Simulation summary

Janus SnSSe by PBE+D3(BJ) => unit-cell edge length a 3.755 angstrom, lattice parameter c 5.905 angstrom, crystallographic density Dx 5.292 g/cc, mean nearest-neighbour distance 2.644 angstrom, shortest bond length from Sn to its first coordination sphere 2.616 angstrom, d_max from Sn to its first coordination shell 2.699 angstrom
3R-CuInO2, -3% (0001) biaxial strain by GGA-PBEsol => unit-cell edge length a 3.211 angstrom, lattice parameter c 17.64 angstrom, crystallographic density Dx 6.651 g/cc, mean nearest-neighbour distance 1.912 angstrom, shortest bond length from In to its first coordination sphere 2.162 angstrom, d_max from In to its first coordination shell 2.162 angstrom [measured: unstrained CuInO2 (R-3m): a = 3.292, c = 17.388 Å (diffraction)]
Au4InGe in P-6m2 by BLYP (remark: doubtful: it includes the strain energy of another functional's geometry) => formation enthalpy 0.08 eV per atom
HfGeZr2O8 in P1, uniaxial strain ε = +0.75% along [100] by GGA-PBE => volume per atom 11.6 Å³ per atom
Pb2HfTiO6 in P4/mmm by GGA-PBE => calculated minimum vertical band gap 1.682 eV
InAlAsSb in P-4m2 by PBEsol+D3 (remark: doubtful: it includes the strain energy of another functional's geometry) => formation enthalpy -0.16 eV per atom
WTe2, sheet, in-plane uniaxial ε = -0.8%, ⊥ shortest lattice translation by Stillinger-Weber (force field) => lowest zone-centre optic mode frequency (negative when imaginary) 111.2 1/cm
MnZnAsF in P3m1, 6 GPa by HSEsol => net spin moment 1.23 μ_B/atom